Calculated properties

rhombohedral LaSbSc2O6 (R32), at a pressure of 12 GPa by r²SCAN -> unit cell dimension a 5.634 Å, cell parameter along the c axis 13.39 Å, volumetric mass density 6.042 g/cm3, mean distance to the closest neighbouring atom 2.088 Å, d_min(Sc–first shell) 2.032 Å, longest Sc bond length in the first coordination shell 2.076 Å
kalsilite KAlSiO4 (P31c), -1% (0001) biaxial strain by PET-OMat-S (machine-learned potential) -> atomic volume 14.7 Å^3/atom; vs measured: unstrained KAlSiO4 (P31c): volume = 14.32 Å³/atom (diffraction)
cubic LiMgAgSn (F-43m) by optB88-vdW (remark: without LO-TO splitting) -> highest phonon wavenumber at q = 0 (without LO–TO splitting) 308 cm⁻¹
CuPt-ordered GaP0.5As0.5 by GGA-PBE -> volumetric mass density 4.579 g/cm3, mean distance to the closest neighbouring atom 2.411 Å, unit cell dimension a 3.976 Å, cell parameter along the c axis 19.49 Å, average Ga-site bond length (4 nearest neighbors) 2.436 Å